DFT results

When monoclinic intermetallic Ti2NiPtSn2 (No. 6) is calculated with r2SCAN, the elastic constant (C11) is 234 GPa, the elastic constant (C12) is 99.2 GPa, the elastic constant (C13) is 95.6 GPa, the elastic constant (C22) is 231 GPa, the elastic constant (C23) is 94.5 GPa and the elastic constant (C33) is 239 GPa.
When monoclinic barium calcium silver fluoride BaCaAgF7 (No. 14) is calculated with r2SCAN, the field gradient Vzz (Ag) is -3.41 ×10²¹ V/m², the field gradient's asymmetry (Ag) is 0.14, the field gradient Vzz (Ba) is 5.74 ×10²¹ V/m², the field gradient's asymmetry (Ba) is 0.56, the quadrupole coupling size (Ba) is 32.7 MHz and the highest NQR line (Ba) is 17.2 MHz.
When hexagonal tungsten cobalt phosphide WCoP (No. 189) is calculated with r2SCAN, the field gradient Vzz (W) is -22.6 ×10²¹ V/m², the field gradient's asymmetry (W) is 0.13, the field gradient Vzz (Co) is -1.16 ×10²¹ V/m², the field gradient's asymmetry (Co) is 0.98, the quadrupole coupling size (Co) is 11.8 MHz and the highest NQR line (Co) is 2.27 MHz.
When monoclinic C14H12Cl2N2 (No. 14) is calculated with r2SCAN+rVV10, the mean Bader charge (C) is 0.06 e, the mean Bader charge (H) is 0.06 e, the mean Bader charge (N) is -0.51 e and the mean Bader charge (Cl) is -0.23 e.
We ran r2SCAN on IrBiSb (P21/c) and found that its mean Bader basin volume (Ir) is 22.1 Å³, its mean Bader basin volume (Bi) is 25.6 Å³ and its mean Bader basin volume (Sb) is 23.5 Å³.
When rhombohedral Rb8Au3Br4Cl (No. 166) is calculated with r2SCAN+rVV10, the energy above hull is 50 meV/atom, the cohesive energy is 2.91 eV/atom, the density is 4.28 g/cm³ and the formation energy with spin-orbit coupling is -1.298 eV/atom.
We ran r2SCAN+rVV10 on monoclinic thallium lanthanum neodymium telluride Tl3LaNd2Te6 (No. 12) and found that its electron effective mass is 0.64 m_e.
When LaNi2Ga (Pmma) is calculated with r2SCAN, the plasma frequency is 3.53 eV, the rms Fermi velocity is 4.11 ×10⁵ m/s, the resistivity times mean free path is 17.5 ×10⁻¹⁶ Ω m², the lowest plasma frequency is 3.16 eV, the highest plasma frequency is 3.73 eV and the resistivity times mean free path along best axis is 15.6 ×10⁻¹⁶ Ω m².
When KAgMoCl6 (P-31c) is calculated with r2SCAN+U+rVV10, the mean Bader charge (K) is 0.87 e, the mean Bader charge (Ag) is 0.67 e, the mean Bader charge (Mo) is 2.00 e and the mean Bader charge (Cl) is -0.59 e.
When CaN (C2/m) is calculated with HSE06, the sizes of the largest moments within atomic spheres (N) is 0.27 μB.
We ran r2SCAN+U on tetragonal BaCu4TiO(PO4)4 (No. 129) and found that its volume is 12.3 Å³/atom. In the lab, BaCu4TiO(PO4)4 (P4212) shows a volume of 12.16 Å³/atom (294 K, diffraction).
When cubic silver hafnium telluride AgHf4Te8 (No. 216) is calculated with r2SCAN+rVV10, the states at the Fermi level is 0.35 per eV per atom.